RbCaF3 (Pm-3m)
functional: r2SCAN+D3
elastic constant C33: 126 GPa
elastic constant C44: 21.0 GPa
elastic constant C66: 21.0 GPa

rock-salt HfC
functional: vdW-DF-cx
elastic constant C33: 549 GPa
elastic constant C44: 171 GPa
elastic constant C66: 171 GPa
expt.: C44 = 180 GPa

spinel Ge3N4
functional: HSE06+D3
elastic constant C33: 440 GPa
elastic constant C44: 256 GPa
elastic constant C66: 256 GPa

CsCl-type CoAl
functional: vdW-DF2
elastic constant C33: 267 GPa
elastic constant C44: 120 GPa
elastic constant C66: 120 GPa

iodargyrite (AgI)
functional: r2SCANh
elastic constant C33: 39.9 GPa
elastic constant C44: 4.4 GPa
elastic constant C66: 4.7 GPa
expt.: C33 = 35.4 GPa (β, single crystal, 298 K, constant electric field), C44 = 3.7 GPa (wurtzite, 298 K), C66 = 3.99 GPa (wurtzite, 298 K)

D024 TiNi3
functional: revPBE
elastic constant C33: 343 GPa
elastic constant C44: 81.0 GPa
elastic constant C66: 97.7 GPa

rock-salt YS (No. 225)
functional: DFT-r2SCAN
elastic constant C33: 243 GPa
elastic constant C44: 26.5 GPa
elastic constant C66: 26.5 GPa
expt.: C44 = 30 GPa

Ba4Ru3O10 (No. 64)
functional: PBE+D3
elastic constant C33: 152 GPa
elastic constant C44: 47.9 GPa
elastic constant C66: 39.9 GPa